Calculated properties

With PBE, we obtain for zincblende cadmium selenide [No. 216] an average electron effective mass of 0.05 mₑ. Measurements on CdSe (F-43m) find an electron mass of 0.119 m_e (film, doped, 10.5 nm, 4.2 K, cyclotron resonance).
Calculations on Pb3SnTi2O9 [No. 8] with r²SCAN+SOC (remark: doubtful) yield an average electron effective mass of 1.60 mₑ.
Calculations on In4Se3S [P3m1] with r²SCAN yield an average electron effective mass of 0.12 mₑ.
With PBE+D3(BJ), we obtain for AlB7N8 [Cm] (at 2 GPa) (remark: doubtful) an average electron effective mass of 1.04 mₑ.
With PBE+D3(BJ), we obtain for InGa5Se4S2 [No. 8] (+3.6% biaxial strain parallel to (100)) an average electron effective mass of 0.12 mₑ.
Calculations on HfZr3O8 [No. 121] (pressurized to 3 GPa) with PBE yield an average electron effective mass of 0.79 mₑ.
With LDA, we obtain for Ge4SSe2Te [No. 6] ([001] axis strained uniaxially by +1.5%) an average electron effective mass of 0.23 mₑ.
With r²SCAN, we obtain for GaNbO4 (gallium niobate) [No. 65] an average electron effective mass of 0.66 mₑ.
With r²SCAN, we obtain for Cs3NbO8 [No. 121] an average electron effective mass of 2.06 mₑ.
Calculations on InAlO3 [No. 167] with r²SCAN yield an average electron effective mass of 0.31 mₑ.
With r²SCAN+rVV10, we obtain for WO3 (tungsten trioxide) [No. 129] ([001] axis strained uniaxially by +1.5%) (remark: doubtful) an average electron effective mass of 0.26 mₑ. In the lab, unstrained WO3 (P21/c) shows an electron mass of 0.9 m_e (298 K, approximate value).
Calculations on BaSrTi2O6 [Amm2] (at 4 GPa) with r²SCAN yield an average electron effective mass of 0.65 mₑ.